DFT results

HSE06 gives Sb2Sc3 [R-3m, #166] (in the Sc3Bi2 lattice) a near-Fermi-level density of states (DOS, window half-width ≈ 0.2 eV) of 0.763 states/eV per atom.

r2SCAN gives Pt [Fm-3m] (+2% uniaxial strain along [001]) a near-Fermi-level density of states (DOS, window half-width ≈ 0.2 eV) of 1.750 states/eV per atom, an average vF of 4.333 10⁵ m/s, a free-carrier plasma energy averaged over all directions of 8.883 eV, an intraband plasma energy for polarisation parallel to the basal plane of 8.880 eV, a ħω_p,c of 8.888 eV and a bulk resistivity × MFP, directional mean of 3.642 10⁻¹⁶ Ω m². Experimentally, unstrained Pt (Fm-3m) has a plasma energy of 5.15 eV (Drude fit by eye to infrared optical constants) and a plasma energy of 5.1 eV. Experimentally, unstrained Pt (fcc, Fm-3m) has a plasma energy of 5.15 eV (optical).

PBEsol predicts that CoNiZr2 [P21/m, #11] (under biaxial strain of -0.5% in the (001) plane) has a near-Fermi-level density of states (DOS, window half-width ≈ 0.2 eV) of 0.843 states/eV per atom, an energy difference ΔE with respect to the unstrained lattice of 0.430 meV atom⁻¹ and a mean biaxial stress (tension positive) of -0.827 GPa.

PBEsol gives CrV4 [R-3m, #166] (shear strain of +0.75% between the [11-20] and [0001] directions) a near-Fermi-level density of states (DOS, window half-width ≈ 0.2 eV) of 1.367 states/eV per atom, an energy difference ΔE with respect to the unstrained lattice of 0.191 meV atom⁻¹ and a shear stress τ of 0.608 GPa.

r2SCAN predicts that AgGe2PtSr [I-4m2, #119] has a near-Fermi-level density of states (DOS, window half-width ≈ 0.2 eV) of 0.460 states/eV per atom, an arithmetic mean of the Voigt and Reuss shear moduli of 34.56 GPa, an isotropic Young's modulus in the Voigt–Reuss–Hill (VRH) scheme of 91.21 GPa, a stiffness matrix element C11 of 143.2 GPa, a stiffness matrix element C12 of 39.95 GPa and a stiffness matrix element C13 of 66.39 GPa.

HSE12+SOC predicts that Hf2Sn [I4/mcm, #140] has a near-Fermi-level density of states (DOS, window half-width ≈ 0.2 eV) of 0.308 states/eV per atom.

LDA predicts that MoPtRhRu [Pmmm, #47] has a near-Fermi-level density of states (DOS, window half-width ≈ 0.2 eV) of 0.966 states/eV per atom and an average vF of 3.933 10⁵ m/s.

TPSS predicts that ordered TiS1.5Se0.5 [Pm, #6] has a near-Fermi-level density of states (DOS, window half-width ≈ 0.2 eV) of 0.180 states/eV per atom.

r2SCAN gives PbSiGe2 [C2/m] (+3% uniaxial strain along [010], other dimensions held) a near-Fermi-level density of states (DOS, window half-width ≈ 0.2 eV) of 0.053 states/eV per atom, an energy difference ΔE with respect to the unstrained lattice of 7.584 meV atom⁻¹ and a uniaxial stress (+ tensile, − compressive) of 3.010 GPa.

HSE12 gives HgPd2Pt2 [Immm, #71] a near-Fermi-level density of states (DOS, window half-width ≈ 0.2 eV) of 0.457 states/eV per atom.

PBEsol predicts that Ga2PN [P3m1] has a near-Fermi-level density of states (DOS, window half-width ≈ 0.2 eV) of 0.088 states/eV per atom.

r2SCAN predicts that NiGaO3 [P63/mmc] (+1% biaxial strain in the (11-20) plane) has a near-Fermi-level density of states (DOS, window half-width ≈ 0.2 eV) of 0.174 states/eV per atom, a spin polarization P close to the Fermi level of 100 %, a highest spin magnetic moment among all atomic sites of 0.976 Bohr magnetons, an energy difference ΔE with respect to the unstrained lattice of -2.062 meV atom⁻¹ and a mean biaxial stress (tension positive) of -2.462 GPa.

r2SCAN+SOC gives MgSnTe4Zn2 [C2/m, #12] a near-Fermi-level density of states (DOS, window half-width ≈ 0.2 eV) of 0.135 states/eV per atom.

r2SCAN+SOC gives CuPdScSn [F-43m, #216] a near-Fermi-level density of states (DOS, window half-width ≈ 0.2 eV) of 0.343 states/eV per atom and an average vF of 5.541 10⁵ m/s.

AM05+U+SOC gives AgSn3Sr [I4mm, #107] a near-Fermi-level density of states (DOS, window half-width ≈ 0.2 eV) of 0.305 states/eV per atom.

LDA gives AlC4Hf2Nb [Pmmm, #47] (in the Hf2ZrAlC4 lattice) a near-Fermi-level density of states (DOS, window half-width ≈ 0.2 eV) of 0.143 states/eV per atom.

r2SCAN predicts that ordered Mo0.5W0.5Ge2 [Cmmm, #65] has a near-Fermi-level density of states (DOS, window half-width ≈ 0.2 eV) of 0.180 states/eV per atom.

HSE06 predicts that InP3Sb4 [Cm, #8] (in the InB3Sb4 lattice) has a near-Fermi-level density of states (DOS, window half-width ≈ 0.2 eV) of 0.369 states/eV per atom.

PBEsol predicts that TaTiNb4Si4 [P4/m] (+0.5% biaxial strain in the (001) plane) has a near-Fermi-level density of states (DOS, window half-width ≈ 0.2 eV) of 0.562 states/eV per atom, an energy difference ΔE with respect to the unstrained lattice of 0.899 meV atom⁻¹ and a mean biaxial stress (tension positive) of 1.858 GPa.

LDA+SOC gives SbSc2Te [R-3m, #166] a near-Fermi-level density of states (DOS, window half-width ≈ 0.2 eV) of 0.557 states/eV per atom and an average vF of 4.544 10⁵ m/s.

mBEEF predicts that NiAs-type PtSn [P63/mmc, #194] (under biaxial strain of +1.6% in the (11-20) plane) has a near-Fermi-level density of states (DOS, window half-width ≈ 0.2 eV) of 0.348 states/eV per atom, an average vF of 10.12 10⁵ m/s, an energy difference ΔE with respect to the unstrained lattice of 4.705 meV atom⁻¹ and a mean biaxial stress (tension positive) of 2.954 GPa.

r2SCAN predicts that AgInLaZn [F-43m, #216] has a near-Fermi-level density of states (DOS, window half-width ≈ 0.2 eV) of 0.385 states/eV per atom and an average vF of 7.987 10⁵ m/s.

LDA (VWN) predicts that AuSr2 [I4/mcm, #140] has a near-Fermi-level density of states (DOS, window half-width ≈ 0.2 eV) of 0.857 states/eV per atom.

r2SCAN+SOC gives Co2CuHf [P4/mmm, #123] (in the HfRh2Cu lattice) a near-Fermi-level density of states (DOS, window half-width ≈ 0.2 eV) of 0.487 states/eV per atom, a highest spin magnetic moment among all atomic sites of 0.889 Bohr magnetons and a maximum absolute m_orb over all atomic sites of 0.041 Bohr magnetons.

HISS+SOC gives CuIrRu [P4/nmm, #129] a near-Fermi-level density of states (DOS, window half-width ≈ 0.2 eV) of 0.493 states/eV per atom.

HSE06 gives IrPt2Sn [P4/mmm, #123] a near-Fermi-level density of states (DOS, window half-width ≈ 0.2 eV) of 0.454 states/eV per atom, an average vF of 3.842 10⁵ m/s, an arithmetic mean of the Voigt and Reuss shear moduli of 102.8 GPa, an isotropic Young's modulus in the Voigt–Reuss–Hill (VRH) scheme of 271.5 GPa, a stiffness matrix element C11 of 370.9 GPa and a stiffness matrix element C12 of 195.0 GPa.

HSEsol gives BaPt3Si2 [P6/mmm] a near-Fermi-level density of states (DOS, window half-width ≈ 0.2 eV) of 0.486 states/eV per atom.

revTPSS gives Co2GeNiSi [P-6m2, #187] (external pressure of 3 GPa) a near-Fermi-level density of states (DOS, window half-width ≈ 0.2 eV) of 0.860 states/eV per atom.

PBEsol gives Ca2CuGaRh [Imm2, #44] (external pressure of 2 GPa) a near-Fermi-level density of states (DOS, window half-width ≈ 0.2 eV) of 0.512 states/eV per atom.

HSE06 gives V2Se3 [R-3c] (remark: not the ground state; doubtful) a near-Fermi-level density of states (DOS, window half-width ≈ 0.2 eV) of 0.419 states/eV per atom.

r2SCAN predicts that CuIn5Y [P4/mmm, #123] has a near-Fermi-level density of states (DOS, window half-width ≈ 0.2 eV) of 0.382 states/eV per atom.

HSE06 gives Ni2P [P-62m] a near-Fermi-level density of states (DOS, window half-width ≈ 0.2 eV) of 0.379 states/eV per atom.